Computed values

* Hf3Mo4N7 in C2/m: DFT (PBEsol) V/N 11 A^3/atom
* AlIrCo in F-43m, no. 216: DFT (PBEsol) V/N 15 A^3/atom
* GeZnSi2O6 in P3m1: DFT (PBEsol) V/N 10 A^3/atom
* Ge: PET-OMat-S (machine-learned potential) V/N 24 A^3/atom [measured: volume 22.64 Å³/atom (298 K, diffraction)]
* NbS<sub>3</sub>-I, -0.8% isotropic strain within the (001) plane: HSE06+D3 V/N 19 A^3/atom
* Ge<sub>5</sub>S<sub>3</sub>Se<sub>6</sub>Te in P3m1, no. 156: rev-vdW-DF2 V/N 22 A^3/atom
* GeSi<sub>6</sub>C<sub>6</sub>Sn in R3m, no. 160: DFT (r2SCAN) V/N 12 A^3/atom
* BiYBa<sub>2</sub>O<sub>2</sub>Te<sub>3</sub> in Cm, no. 8: MACE-MPA-0 (machine-learned potential) V/N 30 A^3/atom
* Sr4Li3AgTe4F4 in I-42m: MACE-MPA-0 (machine-learned potential) V/N 23 A^3/atom
* AlMn<sub>2</sub> in I4/mmm, no. 139, +1% isotropic strain within the (110) plane: hybrid DFT (HSE06) V/N 11 A^3/atom
* cubic YOH in F-43m: vdW-DF3-opt1 V/N 12 A^3/atom
* Ta<sub>2</sub>O<sub>5</sub> in Pmmn, no. 59: DFT (PBEsol) V/N 14 A^3/atom [measured: Ta2O5 (Pmmm): volume 12.73 Å³/atom (diffraction)]
* AuLaCaSSe<sub>2</sub> in Cmcm, no. 63, pressure: 2 GPa: DFT (r2SCAN) V/N 24 A^3/atom
* TlHgCsCl<sub>6</sub> in P312, no. 149, under uniaxial strain of +3% in the [11-20] direction: DFT (PBEsol) V/N 34 A^3/atom
* TiZnCl<sub>6</sub> in Fm-3m, no. 225: DFT (PBEsol) V/N 27 A^3/atom
* C<sub>22</sub>H<sub>12</sub>N<sub>2</sub>O<sub>2</sub>S in P-1, no. 2, pressure: 4 GPa: r2SCAN+D3(BJ) (remark: doubtful: the cell isn't fully relaxed) V/N 8 A^3/atom [measured: C22H12N2O2S (P-1) at ambient pressure: volume 10.21 Å³/atom (173 K, diffraction)]
* RhCo<sub>2</sub>Nb<sub>3</sub> in Cm, no. 8, pressure: 3 GPa: PET-OMat-S (machine-learned potential) V/N 15 A^3/atom
* ScIn<sub>3</sub>O<sub>6</sub> in R-3, no. 148: DFT (r2SCAN) V/N 13 A^3/atom
* Pt<sub>2</sub>S<sub>3</sub> in R-3m, no. 166, pressure: 3 GPa: rev-vdW-DF2 V/N 17 A^3/atom
* Ni2Cu2Sn3 in Amm2: hybrid DFT (HSE06) V/N 17 A^3/atom
* MnCu2Ga in Fm-3m, started as I4/mmm: DFT (LDA) V/N 12 A^3/atom
* BaRhPb3 in I4mm: PET-OMat-S (machine-learned potential) V/N 30 A^3/atom
* Fe<sub>2</sub>NbMg in Fm-3m, no. 225: DFT (r2SCAN) V/N 15 A^3/atom
* Zr4BN3 in Pm-3m, at 2 GPa: DFT (r2SCAN) V/N 13 A^3/atom
* AlMg<sub>8</sub> in I4/mmm, no. 139: DFT (LDA) V/N 21 A^3/atom
* SnMnAgTlI<sub>6</sub> in R3, no. 146: DFT (LDA) V/N 34 A^3/atom
* TaSi<sub>3</sub>C<sub>4</sub> in Amm2, no. 38, pressure: 6 GPa: GFN1-xTB (tight binding) V/N 12 A^3/atom
* Al<sub>2</sub>Ru<sub>2</sub>Pr<sub>2</sub>C in C2/m, no. 12: PET-OMat-S (machine-learned potential) V/N 20 A^3/atom
* SrBi2O6 in P-31m: DFT (r2SCAN) V/N 16 A^3/atom [measured: volume 15.77 Å³/atom (diffraction)]
* CuAlTe2 in Pmm2: DFT (PBEsol) V/N 27 A^3/atom
* Al<sub>6</sub>InAs<sub>3</sub>Sb<sub>4</sub> in R3m, no. 160: MACE-MPA-0 (machine-learned potential) V/N 28 A^3/atom
* PtFe in R-3m, no. 166: MEAM (force field) V/N 14 A^3/atom [measured: PtFe (P4/mmm): volume 13.70 Å³/atom (diffraction)]